Computed values

With r²SCAN, we obtain for Ba2YTaO6 [Fm-3m] a volume of 15.1 Å³/atom.
In experiments on KP3Zn4 (R-3m), the volume is 20.19 Å³/atom (200 K, diffraction). With r²SCAN, we obtain for KP3Zn4 [R-3m] a volume of 19.9 Å³/atom.
With r²SCAN, we obtain for PbMg2ZrO6 [R3] a volume of 11.9 Å³/atom.
With r2SCAN+rVV10, we obtain for AsTe3Y3 [I4_132] a volume of 31.1 Å³/atom.
Calculations on YNi15Sb4 [P4/m] with r²SCAN yield a volume of 12.8 Å³/atom.
With r2SCAN+rVV10, we obtain for Bi16Te23 [P-3m1] a volume of 34.9 Å³/atom.
Calculations on SiTe2 [I213] with r2SCAN+rVV10 yield a volume of 41.6 Å³/atom.
Calculations on As16Bi31ClS31Tc [Pm] with r2SCAN+rVV10 yield a volume of 25.6 Å³/atom.
Calculations on B2Ni7Y3 [Cmmm] with r²SCAN yield a volume of 13.5 Å³/atom.
Experiment gives HfSiO4 (I41/amd) a volume of 10.73 Å³/atom (diffraction). Calculations on scheelite-type hafnium(IV) silicate with r2SCAN0 yield a volume of 9.6 Å³/atom.
With r²SCAN, we obtain for S2SiYZr [P4/nmm] a volume of 19.9 Å³/atom.
With r2SCAN+U, we obtain for As7Ba8Cu4NO32 [Pm] a volume of 16.9 Å³/atom.
Calculations on S7SeZn8 [Pm] with r2SCAN+rVV10 yield a volume of 19.7 Å³/atom.
With r2SCAN+U+rVV10, we obtain for Sr3CuO2(O2)2 [P21/c] a volume of 14.6 Å³/atom.
In experiments on O8SiSn6 (P63mc), the volume is 18.77 Å³/atom (diffraction). Calculations on O8SiSn6 [F-43m] with r²SCAN yield a volume of 18.5 Å³/atom.
Calculations on IrTe4Y5 [C2/m] with r²SCAN yield a volume of 29.0 Å³/atom.